{"formula": "ZrGeO4", "sg": "R-3m", "experiment": "ZrGeO4 (I41/a): volume = 10.41 Å³/atom (diffraction)", "xc": "rigid-ion Morse (force field)", "cell volume per atom [Å³/atom]": 27}
{"formula": "tetragonal HgP6Sn3Zn2", "sg": "P-4m2", "case": "(001)-plane biaxial strain: -1.5%", "xc": "PET-OMat-S (machine-learned potential)", "cell volume per atom [Å³/atom]": 24}